DFT results

Compound; Space group; System; Method; Remark; Result; experiment
hexagonal CuLa; #194; -; PBEsol; -; calculated energy gap 0.00 eV; -
Ta2W4Mo; R-3m; -; HSE12s; -; lowest ω_opt(Γ) (< 0 if imaginary) 138.5 cm-1; -
rhombohedral Zn4CdSe5; #160; (0001) plane strained biaxially by -2.25%; r2SCAN+D3(BJ); -; cell volume per atom 22.8 A^3/atom; -
rhombohedral In2ZnS4; -; -; rVV10; -; cell volume per atom 23.8 A^3/atom; volume 22.65 Å³/atom (diffraction)
rhombohedral Mn3Mo2Si; #166; -; PBEsol; -; lowest ω_opt(Γ) (< 0 if imaginary) 132.4 cm-1; -
rhombohedral Bi2BaSe4; #166; -; r2SCAN+rVV10; -; average electron effective mass 0.22 mₑ; -
Y4SbP2Se; P2/m; -; MACE-MPA-0 (machine-learned potential); -; "Voigt–Reuss–Hill shear modulus 50.33 GPa; Hill Young's modulus E_H 123.7 GPa; Poisson's ratio from the Hill-averaged bulk and shear moduli 0.229; polycrystalline longitudinal elastic wave velocity v_l 5.261 km/s; polycrystalline transverse sound velocity 3.121 km/s; Debye temperature Θ_D from the average sound velocity 352.7 K"; -
cubic ZrNiF6; #225; (001) plane strained biaxially by -1.5%; r2SCAN; -; lowest ω_opt(Γ) (< 0 if imaginary) -82.79 cm-1; -
RuRh; P4/mmm; -; RPA@r2SCAN; -; mixing energy relative to Rh and Ru in the Fm-3m structure 23.29 meV atom⁻¹; -
hexagonal NaBrF2; #194; at p = 12 GPa; r2SCAN; -; cell volume per atom 14.4 A^3/atom; -
Li2TlCl3; Immm; -; HSE06; -; "cell length a 4.158 Å; b-axis lattice constant 5.237 Å; cell parameter along the c axis 12.60 Å; crystallographic density D_x 3.929 g/cm³; ⟨d_NN⟩ 2.570 Å"; -
trigonal Zr2S3Te; #156; -; r2SCAN+rVV10; -; lowest ω_opt(Γ) (< 0 if imaginary) 26.25 cm-1; -
tetragonal SnNiPd; #129; -; SevenNet-l3i5 (machine-learned potential); -; E_f -0.39 eV per atom; -
tetragonal PdFe; #141; (001) plane strained biaxially by -0.5%; PBEsol; -; calculated energy gap 0.00 eV; -
orthorhombic Ga2In2P3Sb; #38; -; PBEsol; -; cell volume per atom 24.7 A^3/atom; -
monoclinic Sn2MoHfS8; #12; at p = 0.5 GPa; r2SCAN; -; lowest ω_opt(Γ) (< 0 if imaginary) -78.59 cm-1; -
cubic ZnPdRhCd; #216; lattice parameters set to MgRhPdZn values; OFR2; -; calculated energy gap 0.00 eV; -
MgHgS2; P3m1; -; PBEsol; -; lowest ω_opt(Γ) (< 0 if imaginary) 44.74 cm-1; -
zinc-blende ZnSe; -; +2.25% uniaxial deformation along [110], cell otherwise fixed; LDA+U; -; "E_strain 3.620 meV atom⁻¹; uniaxial normal stress (compression negative) 2.604 GPa"; -
tetragonal PtBaNa2O4; #119; -; HSE06; without LO-TO splitting; highest optical phonon frequency at Γ 735 cm-1; -
MgCd3SeTe3; Cm; -; r2SCAN; -; "cell length a 16.81 Å; b-axis lattice constant 4.554 Å; cell parameter along the c axis 7.852 Å; crystallographic density D_x 5.146 g/cm³; ⟨d_NN⟩ 2.731 Å; β (conventional cell) 117.8 degrees"; -
cubic ZnRuCs2C6N6; #225; -; PBEsol; -; bulk modulus B_0 62 GPa; -
cubic ZnSr3O; #221; -; r2SCAN-L; -; E_f -1.15 eV per atom; -
tetragonal Ba3SrS4; #123; -; PET-OMat-S (machine-learned potential); -; E_f -2.09 eV per atom; -
La3O4I; P4/mmm; -; PET-MAD-S 1.6 (machine-learned potential); -; "Voigt–Reuss–Hill shear modulus 35.32 GPa; Hill Young's modulus E_H 89.71 GPa; elastic constant C11 133.3 GPa; elastic constant C12 50.67 GPa; elastic constant C13 29.25 GPa; elastic constant C33 107.7 GPa"; -
monoclinic Zr2Te3SeCl4; #8; -; HSE06; doubtful: two programs disagree under PBEsol; cell parameter along the c axis 8.117 Å; -
tetragonal YSbOS2; #129; -; MACE-MPA-0+D3(BJ) (machine-learned potential); -; lowest ω_opt(Γ) (< 0 if imaginary) 37.63 cm-1; -
monoclinic Cu2MgGeTe3Se; #8; -; PBEsol; -; bulk modulus B_0 54 GPa; -
Zn2SSe; P-4m2; +2.4% biaxial strain in the (001) plane; PBEsol; -; "mean electronic dielectric constant ε_∞ 6.802; polarization-averaged long-wavelength refractive index 2.608; extraordinary minus ordinary refractive index -0.048"; -
La2Rh; R-3m; -; PBEsol; doubtful: it relaxed to a cell whose proportions differ from the given one's by over 8%; "⟨ρλ⟩ (orientational average) 12.22 10⁻¹⁶ Ω m²; bulk resistivity × MFP, basal plane 10.73 10⁻¹⁶ Ω m²; product of resistivity and electron mean free path along the c direction 16.94 10⁻¹⁶ Ω m²; Poisson's ratio from the Hill-averaged bulk and shear moduli 0.300; polycrystalline longitudinal elastic wave velocity v_l 2.519 km/s; polycrystalline transverse sound velocity 1.347 km/s"; -
tetragonal NiPd2PtGe2; #115; -; r2SCAN; -; "electronic density of states near the Fermi level (within about 0.2 eV) 0.192 states/eV per atom; Drude plasma energy ħω_p averaged over directions 2.896 eV; basal-plane Drude plasma energy ħω_p 3.005 eV; free-carrier plasma energy in the c direction 2.665 eV; ⟨ρλ⟩ (orientational average) 33.71 10⁻¹⁶ Ω m²; bulk resistivity × MFP, basal plane 29.25 10⁻¹⁶ Ω m²"; -
cubic Zn2Ge; #225; -; r2SCAN; -; cell volume per atom 17.7 A^3/atom; -